Calculated properties

1. orthorhombic BaTi4O9 (barium tetratitanate) (#59): HSE06 hybrid DFT phonon thermal conductivity in the direction of highest conductivity at 300 K from HSE06 Boltzmann transport calculations 3.36 W/m-K
2. orthorhombic ZnSO4 (zinc sulphate) (#63): HSE06 hybrid DFT phonon thermal conductivity in the direction of highest conductivity at 300 K from HSE06 Boltzmann transport calculations 2.19 W/m-K
3. cubic InAuZr (#216): HSE06 hybrid DFT phonon thermal conductivity in the direction of highest conductivity at 300 K from HSE06 Boltzmann transport calculations 13.61 W/m-K
4. X2-Lu2SiO5 (C2/c): HSE06 hybrid DFT phonon thermal conductivity in the direction of highest conductivity at 300 K from HSE06 Boltzmann transport calculations 3.78 W/m-K
5. rhombohedral MgAl2O4 (magnesium aluminate) (#160), temperature: 300: HSE06 hybrid DFT phonon thermal conductivity in the direction of highest conductivity at 300 K from HSE06 Boltzmann transport calculations 25.88 W/m-K, directionally averaged lattice thermal conductivity κ_L of the isotopically pure crystal at 300 K from the HSE06 phonon BTE 25.48 W/m-K, 4ph share of the total scattering rate of heat-carrying phonons at 300 K (HSE06 phonon BTE) 2.5 %, thermal-conductivity-weighted median phonon mean free path at 300 K from HSE06 BTE calculations 93.1 nm, aa component of the lattice thermal conductivity tensor at 300 K (phonon Boltzmann equation, DFT-HSE06) 24.98 W/m-K, κ_lat along the b axis at 300 K from the phonon Boltzmann equation in HSE06 24.98 W/m-K; vs lab value: MgAl2O4 (Fd-3m): thermal conductivity = 19 W/(m K) (295 K)
6. trirutile magnesium antimonate: HSE06 hybrid DFT phonon thermal conductivity in the direction of highest conductivity at 300 K from HSE06 Boltzmann transport calculations 32.08 W/m-K
7. Na2InAlTe4 (I-4): HSE06 hybrid DFT phonon thermal conductivity in the direction of highest conductivity at 300 K from HSE06 Boltzmann transport calculations 0.97 W/m-K
8. monoclinic NbLi5O5 (#12): HSE06 hybrid DFT phonon thermal conductivity in the direction of highest conductivity at 300 K from HSE06 Boltzmann transport calculations 5.41 W/m-K
9. tetragonal LaTeCl (#129): HSE06 hybrid DFT phonon thermal conductivity in the direction of highest conductivity at 300 K from HSE06 Boltzmann transport calculations 3.60 W/m-K
10. Mg3SeS2 (Cc): HSE06 hybrid DFT phonon thermal conductivity in the direction of highest conductivity at 300 K from HSE06 Boltzmann transport calculations 14.26 W/m-K
11. orthorhombic Sr4CN4 (#62), temperature: 300: HSE06 hybrid DFT phonon thermal conductivity in the direction of highest conductivity at 300 K from HSE06 Boltzmann transport calculations 1.97 W/m-K, directionally averaged lattice thermal conductivity κ_L of the isotopically pure crystal at 300 K from the HSE06 phonon BTE 1.20 W/m-K, 4ph share of the total scattering rate of heat-carrying phonons at 300 K (HSE06 phonon BTE) 38.4 %, thermal-conductivity-weighted median phonon mean free path at 300 K from HSE06 BTE calculations 3.4 nm, aa component of the lattice thermal conductivity tensor at 300 K (phonon Boltzmann equation, DFT-HSE06) 0.92 W/m-K, κ_lat along the b axis at 300 K from the phonon Boltzmann equation in HSE06 1.97 W/m-K
12. monoclinic PmS2 (#14): HSE06 hybrid DFT phonon thermal conductivity in the direction of highest conductivity at 300 K from HSE06 Boltzmann transport calculations 3.11 W/m-K, relative increase in HSE06 κ_ph at T = 300 K with all elements monoisotopic 0.38 %
13. Y3AuO (Pnma), temperature: 300: HSE06 hybrid DFT (remark: without scattering by electrons; metallic, and in good metals electrons carry most of the heat; the lattice part leaves out scattering by electrons, so may be too high) phonon thermal conductivity in the direction of highest conductivity at 300 K from HSE06 Boltzmann transport calculations 3.31 W/m-K, directionally averaged lattice thermal conductivity κ_L of the isotopically pure crystal at 300 K from the HSE06 phonon BTE 2.98 W/m-K, aa component of the lattice thermal conductivity tensor at 300 K (phonon Boltzmann equation, DFT-HSE06) 3.31 W/m-K, κ_lat along the b axis at 300 K from the phonon Boltzmann equation in HSE06 2.65 W/m-K, phonon thermal conductivity along c at 300 K from Boltzmann transport calculations with the HSE06 hybrid functional 2.98 W/m-K
14. tetragonal Zn3MgTe4 (#121): HSE06 hybrid DFT phonon thermal conductivity in the direction of highest conductivity at 300 K from HSE06 Boltzmann transport calculations 12.80 W/m-K
15. Y3PdO (Pnma), temperature: 300: HSE06 hybrid DFT (remark: without scattering by electrons; metallic, and in good metals electrons carry most of the heat; the lattice part leaves out scattering by electrons, so may be too high) phonon thermal conductivity in the direction of highest conductivity at 300 K from HSE06 Boltzmann transport calculations 2.11 W/m-K, directionally averaged lattice thermal conductivity κ_L of the isotopically pure crystal at 300 K from the HSE06 phonon BTE 2.09 W/m-K, aa component of the lattice thermal conductivity tensor at 300 K (phonon Boltzmann equation, DFT-HSE06) 2.04 W/m-K, κ_lat along the b axis at 300 K from the phonon Boltzmann equation in HSE06 2.11 W/m-K, phonon thermal conductivity along c at 300 K from Boltzmann transport calculations with the HSE06 hybrid functional 2.10 W/m-K
16. baddeleyite-type niobium oxynitride, temperature: 300: HSE06 hybrid DFT phonon thermal conductivity in the direction of highest conductivity at 300 K from HSE06 Boltzmann transport calculations 21.21 W/m-K, directionally averaged lattice thermal conductivity κ_L of the isotopically pure crystal at 300 K from the HSE06 phonon BTE 20.58 W/m-K, 4ph share of the total scattering rate of heat-carrying phonons at 300 K (HSE06 phonon BTE) 2.4 %, thermal-conductivity-weighted median phonon mean free path at 300 K from HSE06 BTE calculations 53.4 nm, aa component of the lattice thermal conductivity tensor at 300 K (phonon Boltzmann equation, DFT-HSE06) 20.09 W/m-K, κ_lat along the b axis at 300 K from the phonon Boltzmann equation in HSE06 21.21 W/m-K